[r²SCAN+D3(BJ)] AsSBr (space group P21/m, #11): cell volume per atom = 25.5 Å3/atom
[r²SCAN] ordered In0.8Al0.2Sb (space group I-4m2, #119): cell volume per atom = 34.0 Å3/atom
[r²SCAN] L12 TiCo3 (space group Pm-3m), -1.5% biaxial strain in the (001) plane (remark: doubtful): cell volume per atom = 11.5 Å3/atom [measured: unstrained TiCo3 (Pm-3m): volume 11.80 Å³/atom (diffraction)]
[mBEEF] ordered MgSe0.5Te0.5 (space group P3m1, #156), at a pressure of 1.5 GPa: cell volume per atom = 28.8 Å3/atom
[PET-OMAD-S (machine-learned potential)] InB3N3As (space group P3m1, #156): cell volume per atom = 12.4 Å3/atom
[r²SCAN] RuIn3 (space group P42/mnm), +2.4% biaxial strain in the (110) plane: cell volume per atom = 23.2 Å3/atom
[r²SCAN+D4] MgZn3F8 (space group Immm): cell volume per atom = 11.3 Å3/atom
[HSE] Y2NbVO8 (space group I-4, #82): cell volume per atom = 12.1 Å3/atom
[LDA] Al4NP2As (space group R3m): cell volume per atom = 17.9 Å3/atom
[optB86b-vdW] NbAu2 (space group P6/mmm, #191), at a pressure of 8 GPa: cell volume per atom = 16.5 Å3/atom [measured: NbAu2 (P6/mmm) at ambient pressure: volume 16.89 Å³/atom (diffraction)]
[r²SCAN] CaMg5As4 (space group P-3m1, #164), biaxially strained by -1.5% in the (10-10) plane: cell volume per atom = 21.8 Å3/atom
[vdW-DF3-opt2] AlBNP (space group P3m1, #156), biaxially strained by -0.75% in the (0001) plane: cell volume per atom = 11.4 Å3/atom